Simulation summary

formula  symmetry  case  theory  heat of formation [eV/atom]  measured
tetragonal CsCu2P  No. 129  -  r²SCAN+rVV10  -0.28  -
rhombohedral BiCl3  No. 167  -  r²SCAN+D4  -1.19  BiCl3 (phase not stated): formation enthalpy = -379.1 kJ/mol (298 K)
orthorhombic Nb2B  No. 63  -  DFT (r2SCAN)  -0.55  -
orthorhombic HgTaS2  No. 26  -  rev-vdW-DF2  -0.87  -
orthorhombic SrNiO2  No. 63  -  DFT (r2SCAN)  -2.08  -
trigonal TiGe2O6  No. 162  NM calculation  r²SCAN+rVV10  -2.33  -
tetragonal KInSiTe4  No. 82  -  DFT (r2SCAN)  -0.54  -
SrNi2GeSi  I4mm  -  DFT (PBEsol)  -0.58  -
hexagonal Tl3CuSn2Se3S3  No. 173  -  DFT (r2SCAN)  -0.42  -
rhombohedral TlSbTe2  No. 166  -  r²SCAN+rVV10  -0.25  -
BeP  C2/m  -  DFT (r2SCAN)  -0.29  -
W5SiB2  I4/mcm  -  DFT (PBEsol)  -0.32  -
monoclinic Sb2TeS2  No. 14  -  r²SCAN+rVV10  -0.23  -
Rb2MgSiS4  C2  -  DFT (r2SCAN)  -1.38  -
NaAcPd4  F-43m  -  DFT (r2SCAN)  -0.62  -
rhombohedral LiTe3  No. 166  -  optB86b-vdW  -0.21  -
chalcopyrite CuGaTe2  -  -  r²SCAN+rVV10  -0.32  formation enthalpy = -168.2 kJ/mol
trigonal Mg3Ga2N4  No. 164  -  DFT (r2SCAN)  -0.67  -
K5V3F20  P-1  -  r²SCAN+rVV10  -3.08  -
hexagonal ThSe2  No. 189  -  rev-vdW-DF2  -1.79  -
orthorhombic Cs2As2P  No. 69  -  r²SCAN+rVV10  -0.58  -
tetragonal RhHgCd  No. 139  -  DFT (r2SCAN)  -0.02  -
HfTi2N  Cmmm  -  DFT (r2SCAN)  -1.12  -
rhombohedral Hf4TiN5  No. 166  -  r²SCAN+rVV10  -1.97  -
orthorhombic AgInTe2  No. 26  -  hybrid DFT (HSE06)  -0.41  AgInTe2 (I-42d): formation enthalpy = -115 kJ/mol (at 298 K, by electromotive force measurements)
alpha-KHF2  -  -  r²SCAN+rVV10  -2.46  formation enthalpy = -920.1 kJ/mol (tetragonal, 298 K)
rhombohedral NaCa4LaN2  No. 166  -  r²SCAN+rVV10  -0.69  -
K3Co(OH)6  R-3c  -  r²SCAN+rVV10  -1.38  -
tetragonal LaSbO  No. 129  -  DFT (r2SCAN)  -2.46  -
cubic Co3IrN  No. 221  -  DFT (r2SCAN)  0.15  -
Ru3OsB8  Pmm2  -  DFT (r2SCAN)  -0.30  -
hexagonal BaYZn3GaO7  No. 186  -  r²SCAN+rVV10  -2.45  -